Computed values

| crystal | space group | system | observed | functional | remark | result |
|---|---|---|---|---|---|---|
| Li₄Co₃Mn(PO₄)₄ | Pm | - | - | r²SCAN+U | - | magnetic moment 0.07 μB per atom |
| Mg7Ga | P-3m1 | no spin | - | r²SCAN | - | density 2.33 g/cm³; cohesive energy 1.89 eV/atom; states at Fermi level 0.359 per eV per atom |
| SbTe₂F₆ (101̄) surface | P1̄ | - | - | r²SCAN+rVV10 | - | surface energy 0.16 J/m² |
| Ti5Al2C3 | R-3m | (0001) surface | - | RPBE | - | adsorption energy of Cl by RPBE -2.913 eV |
| PbBiVO₅ | C2/m | - | - | r²SCAN | - | volume 15.2 Å³ per atom |
| MgHf₃O | Cmcm | - | - | r²SCAN | - | shear modulus 79 GPa; Young's modulus 194 GPa |
| Rb₂GeTe₃O₁₂ | R3̄m | - | - | DD-RSH-CAM with spin-orbit coupling | - | calculated excess of the least direct gap over the band gap by DD-RSH-CAM 0.26 eV |
| Ta₃Mo₃N₄ | P4mm | - | - | r²SCAN | - | bulk modulus 331 GPa |
| FeB₂ | Pnma | - | - | PBEsol | - | calculated least direct gap 0.63 eV |
| Zr2CoCuSn2 | I-42d | - | - | r²SCAN+rVV10 | - | mean surface energy of the equilibrium shape 2.10 J/m²; share of the equilibrium shape on its main form of face 44 %; flatness of the equilibrium shape 1; elongation of the equilibrium shape 1.02; sphericity of the equilibrium shape 0.96; formation energy of a 5 nm particle -0.234 eV per atom |
| Ca₁₉Ag₈N₇ | Fm3̄m | - | - | r²SCAN | - | density 3.77 g/cm³; energy above competing phases 54 meV/atom; cohesive energy 3.44 eV/atom; states at Fermi level 0.55 per eV per atom |
| LaCuSb2 | P4/nmm | (102) surface | - | r²SCAN | - | surface energy 0.73 J/m² |
| Bi₃InS₆ | R3m | - | - | HSE06 | - | calculated least direct gap 1.66 eV; calculated band gap with spin-orbit coupling 1.00 eV |
| Y₄CdS₂ | Cmcm | - | - | PBEsol | - | shear modulus 33 GPa; Young's modulus 87 GPa |
| MgFe(CO₃)₂ (101̄4) surface | R3̄ | - | - | HSE06, as a correction to r²SCAN+rVV10 | - | ionisation energy by HSE06 5.97 eV; electron affinity by HSE06 at the most stable face 2.03 eV |
| ThRhSb (100) surface | F4̄3m | - | - | r²SCAN | may be polar | surface energy 1.23 J/m² |
| NaCl-type DyBi (100) surface | - | - | - | r²SCAN+rVV10 | - | work function 4.04 eV |
| La2Au2O5(OH) | P1 | - | - | r²SCAN | - | density 7.98 g/cm³; cohesive energy 5.06 eV/atom |
| HfMoO₄ | Cmmm | - | - | r²SCAN | - | magnetic moment 0.33 μB per atom |
| RbSbS3 | P21 | - | - | the study of doping limits (r²SCAN+rVV10, against HSE06's band edges) | - | n-type doping limit below the conduction-band bottom 0.68 eV; p-type doping limit above the valence-band top 0.56 eV; lower doping limit 0.56 eV |
| Zr₃Ta₃N (111) surface | Fd3̄m | - | - | RPBE | - | adsorption energy of O by RPBE -3.08 eV |
| Ag₂SiSe₃ | Cmc2₁ | temperature: 300 | - | PET-OMAD, anharmonic (SCPH), static frequency at 300 K, on a structure that the potential relaxed and DFT didn't | - | static frequency of the lowest optical mode at Γ at 300 K by SCPH in a learned potential 19 cm⁻¹ |
| SrSnO2 | Pmmn | (100) surface, against: water | - | band alignment (HSE06, as a correction to r²SCAN+rVV10) | - | margin for making hydrogen at pH 7 by HSE06 1.03 eV; margin for making oxygen at pH 7 by HSE06 -0.49 eV; limiting margin for splitting neutral water by HSE06 -0.49 eV |
| ordered Sr₀.₇₅Ca₀.₂₅Ag | Pm | - | - | r²SCAN | - | bulk modulus 32 GPa |
| CsBi2CuS4 | Cmc21 | - | - | r²SCAN+rVV10 | - | formation energy -0.67 eV per atom |
| TaNb₂B₄ | Immm | Znᵢ defect | - | r²SCAN | with the framework broken | binding energy of one added Zn atom -8.13 eV |
| Er₇Ni₂Te₂ (010) surface | Imm2 | spin-restricted | - | r²SCAN+rVV10 | - | surface energy 1.10 J/m² |
| CuAlTeSe | I2₁2₁2₁ | - | - | HSE06 | - | calculated band gap 1.88 eV |
| Fe₂Co₂Al (110) surface | I4/mmm | - | - | r²SCAN | - | adsorption energy of whole H2O in r2SCAN -0.45 eV |
| Ba2ZnWO6 | Fm-3m | (111) surface, on: anion | - | r²SCAN+U | - | adsorption energy of H on an anion -0.04 eV |
| ScAg₄ | I4/m | - | volume 17.58 Å³/atom (diffraction) | r²SCAN | - | volume 17.7 Å³ per atom |
| Ruddlesden-Popper Ba₂ZrO₄ | I4/mmm | K_Ba defect | - | r²SCAN, against HSE06's band edges | - | defect's deepest level, from the nearer band edge 0.77 eV; defect's acceptor level, above the valence-band top 0.77 eV |